DFT results

formula; symmetry; theory; V/N [A^3/atom]; experiment
BiIn3Te2; P-3m1; r2SCAN+rVV10; 29.7; -
Th5As4Se; Immm, #71; r²SCAN; 27.0; -
Mg6HgMnO8; P4/mmm, #123; r2SCAN+U; 10.5; -
Ag10Si4O13; P-1, #2; r2SCAN+D4; 13.4; volume 13.58 Å³/atom (diffraction)
PaZr; P4/mmm, #123; r²SCAN; 24.2; -
CsLuCdTe3; Cmcm, #63; r²SCAN; 37.5; volume 36.40 Å³/atom (293 K, diffraction)
ordered NiGe0.75Si0.25; P21/m, #11; r²SCAN; 12.9; -
γ-Ti3O5; C2/c, #15; r²SCAN; 10.7; volume 10.68 Å³/atom (300 K, diffraction)
BaAuP; P63/mmc, #194; r²SCAN; 25.8; -
BaCoO2; P3121, #152; r²SCAN; 16.6; volume 16.62 Å³/atom (diffraction)
Pd4Au3Ga; I4/mmm, #139; r²SCAN; 15.8; -
SrPd3Tl2; P6/mmm; r²SCAN; 21.9; -
ZnSb2O6; P42/mnm; r²SCAN; 11.4; volume 11.19 Å³/atom (diffraction)
Y11Ni4Al9; Cmmm, #65; r²SCAN; 21.6; -
NaBeSb; P63/mmc; r2SCAN+rVV10; 22.7; volume 23.10 Å³/atom (diffraction)
AlTaO4; C2/m, #12; r²SCAN; 11.8; volume 11.73 Å³/atom (diffraction)
Sr4FeO6; R-3c; r²SCAN; 14.5; -
BiMoO4; Cmcm; r²SCAN; 13.5; -
joséite-B (Bi4Te2S); -; rev-vdW-DF2; 32.7; -
Ti4O5; I4/m; r²SCAN; 10.0; -
TaMnP; Pnma, #62; r²SCAN; 13.2; -
ordered CdGe0.5Si0.5P2; I-4, #82; r²SCAN; 21.8; -
SrNdCrO4; I4mm; HSE06; 12.9; -
RhNbO4; C2/m, #12; r²SCAN; 13.0; -